DFT results

compound, symmetry, system, functional, remark, VBM depth below vacuum [eV], experimental value
RuSe2 (001), "Pa-3, cubic", thickness t = 6.0 Å, DFT (PBEsol), -, 4.88, -
rock-salt SSr (110), -, thickness t = 4.2 Å, HISS, -, 5.58, -
As5GaIn4 (100), "I-4, tetragonal", thickness t = 14.2 Å, DFT (PBEsol), -, 4.70, -
orthorhombic F3Gd (010), -, thickness t = 10.4 Å, r2SCAN meta-GGA, -, 9.31, -
In4AlP4Sb, Cm, "(11-20) surface, 4.2 Å film", HLE17, -, 6.59, -
Cl7Nb3Te, -, two-dimensional crystal, DFT (PBEsol), doubtful, 5.44, -
NbSe2IBr, P-1, "sheet, 2 layers", DFT-LDA, -, 5.35, -
SSn (100), "I4/m, tetragonal", thickness t = 16.6 Å, DFT (PBEsol), -, 5.17, "SSn (Pnma): ionisation energy = 4.71 eV (single crystal, (100) face, XPS valence band edge and secondary electron cutoff)"
BiCa2F (001), "P21/c, monoclinic", thickness t = 10.3 Å, BEEF-vdW, -, 4.29, -
Bi2F12Mg, "P-1, triclinic", "two-dimensional crystal, 1L", r²SCAN+D3(BJ), -, 11.07, -
KLiS, -, "(100)-oriented film, thickness ≈ 13 Å, Na substituted for the outermost K", r2SCAN meta-GGA, -, 4.86, -
GaInSe2, "Imm2, orthorhombic", "two-dimensional crystal, 2 layers thick", HSE06+D3, -, 6.07, -
F2NbS2, "P-1, triclinic", "two-dimensional crystal, 1L", r²SCAN+D3(BJ)-ATM+SOC, -, 5.72, -
Br3NiRb (11-20), "P63/mmc, hexagonal", thickness t = 14.5 Å, HSEsol, not the ground state, 6.83, -
PdSrTe3Zr (010), "P21/m, monoclinic", thickness t = 8.2 Å, r2SCAN meta-GGA, -, 4.54, -
Cs5CuSb2 (11-20), "R-3m, rhombohedral", thickness t = 12.7 Å, r2SCAN meta-GGA, -, 1.98, -
Hf2S3Te, -, two-dimensional crystal, DFT (PBEsol), -, 5.14, -
Br2CoO3Sb2, -, two-dimensional crystal, BEEF-vdW, -, 5.71, -
GaIn3PSb3 (010), "Cm, monoclinic", thickness t = 4.4 Å, HSE06 hybrid DFT, -, 5.31, -
Cu2GaInSe2Te2 (100), "C2, monoclinic", thickness t = 11.8 Å, PBEsol+D3, -, 4.65, -
SSeTeZn3 (100), "Imm2, orthorhombic", thickness t = 8.1 Å, DFT (PBEsol), -, 5.28, -
CoMnO4 (110), "Imma, orthorhombic", thickness t = 8.0 Å, r²SCAN+rVV10, "doubtful: the run may have ended in a false, metastable or unconverged electronic or spin state", 6.70, -
AgCl6CuTl2 (100), "I4/mmm, tetragonal", thickness t = 6.9 Å, HSE06 hybrid DFT, doubtful: this k-mesh is coarse for a metal, 7.11, -
CdCu2S2Se2Si (110), "Fmm2, orthorhombic", thickness t = 8.3 Å, BEEF-vdW, -, 5.73, -
GaInS2Se, "Cmc21, orthorhombic", "two-dimensional crystal, 3 layers thick", DFT-LDA, doubtful: the cell may not be fully relaxed, 6.52, -
DyNaSe2 (11-20), "R-3m, rhombohedral", thickness t = 4.1 Å, HSE06 hybrid DFT, doubtful: this k-mesh is coarse for a metal, 5.98, -
AlN2Sc (101), "P4/nmm, tetragonal", thickness t = 11.5 Å, r²SCAN+rVV10, -, 3.08, -
Al3PAs2, C2, "(100) surface, 5.9 Å film", DFT (PBEsol), -, 5.37, -
SnPtSe4, C2/m, "sheet, 3 layers", r²SCAN+rVV10, -, 5.68, -
SSeW, "Pnma, orthorhombic", "two-dimensional crystal, 1L", HISS, -, 5.91, -
AgNO3, P21212, "(001) surface, 5.1 Å film", r2SCAN meta-GGA, -, 7.10, -
O3VZn (001), "P-1, triclinic", thickness t = 15.0 Å, vdW-DF-C09, -, 4.35, -